Formula, Symmetry, Case, Functional, Calculated smallest direct gap [eV], expt.
ZrSSe, P3m1, -, HSE06@PBE, 2.279, -
O1 S3 Zn4, P3m1, biaxially strained by +2% in the (0001) plane, PBE+D3(BJ), 1.137, -
MgZn2O3, I-4m2, -1.2% biaxial strain in the (001) plane, vdW-DF-C09, 1.510, "MgZn2O3 (alloy, P63mc): band gap = 3.99 eV (film, optical transmission)"
Mo1 S2 Se2 W1, -, "freestanding sheet, biaxially strained in plane by +3.2%", DFT (PBEsol), 1.296, -